formula & symmetry & system & method & calculated direct gap E$_g$,dir [eV] & lab value \\
\hline
CuInS2 & Pnma & (100) surface, 19.2 Å film & r2SCAN & 0.952 & bulk CuInS2 (I-42d): band gap 1.5 eV (optical absorption and thermoreflectance) \\